DFT results

compound & symmetry & system & functional & remark & theoretical band gap [eV] & experiment \\
\hline
Au$_2$Ni$_5$ & C2/m, No. 12 & - & GGA-PBEsol & - & 0.0 & - \\
wurtzite InN & - & -0.75% biaxial strain in the (11-20) plane & GGA-PBE & - & 0.0 & unstrained InN (wurtzite, P63mc): band gap = 0.7 eV (298 K, approximate) \\
PdLi$_2$O$_2$ & Immm, No. 71 & - & PBE0@PBE & doubtful: the k-points may have missed a band edge, or a crossing of bands & 3.9 & - \\
AlGaNP & Pmm2, No. 25 & - & rev-vdW-DF2 & - & 0.0 & - \\
Cr2NiO3 & P-3m1 & - & HSEsol & - & 0.0 & - \\
CsRbPb2I6 & P4/mmm & - & GGA-PBE & - & 1.5 & - \\
alpha-Zr & P6$_3$/mmc, No. 194 & - & LDA (VWN) & - & 0.0 & band gap = 0 eV (a metal, no gap) \\
LiSi$_2$N$_3$ & Cmc2$_1$, No. 36 & - & HSE06@PBE & - & 6.6 & band gap = 6.4 eV (powder) \\